Calculated properties

* N-phase NaNbO3, (11-20) surface, 5.5 Å film: PBE0@PBE computed band-gap energy 5.90 eV; vs experiment: bulk NaNbO3 (Pbcm): band gap = 3.4 eV (approximate typical value)
* InGaAl2P4 (Cm), (010) surface, 9.8 Å film: PBE (remark: doubtful: it includes the strain energy of another functional's geometry) E_surf 0.76 J/m^2
* GeBiSbSe4 (R3m): LDA bulk modulus K 48 GPa
* Ge2N2O (Imm2): MACE-MPA-0 (machine-learned potential) cell volume per atom 14.1 Å³ per atom; vs experiment: Ge2N2O (Cmc21): volume = 13.68 Å³/atom (diffraction)
* ilmenite-type LiNbO3 (R-3), (0001) surface, 14.2 Å film: PET-OMat-S (machine-learned potential) E_surf 0.23 J/m^2
* HfWN2 (P-6m2), (11-20) surface, 3.7 Å film: PBEsol E_surf 1.67 J/m^2
* hexagonal TaSi2, (0001) surface, 6.6 Å film: LDA (remark: doubtful: it includes the strain energy of another functional's geometry) E_surf 2.68 J/m^2
* In2AlSb3 (I-4m2), (100) surface, 9.1 Å film: r2SCAN computed Eg (direct) 1.076 eV
* AuBr, Te_Br center in a sheet, 25% Te: r2SCAN (remark: doubtful: the cells may differ in a second way, such as a distortion that only some of them made, so their differences needn't come from the stated change) work function φ 5.48 eV
* Cr2Se2Te (R3m), free-standing 2D crystal, 3 layers: LDA largest on-site spin moment 3.039 μ_B
* RhAl3 (P-6m2), (11-20) surface, 8.7 Å film: PBEsol E_surf 1.58 J/m^2
* ScZnAlO4 (R3m): LDA (remark: without LO-TO splitting) highest Γ-point phonon frequency 716 cm⁻¹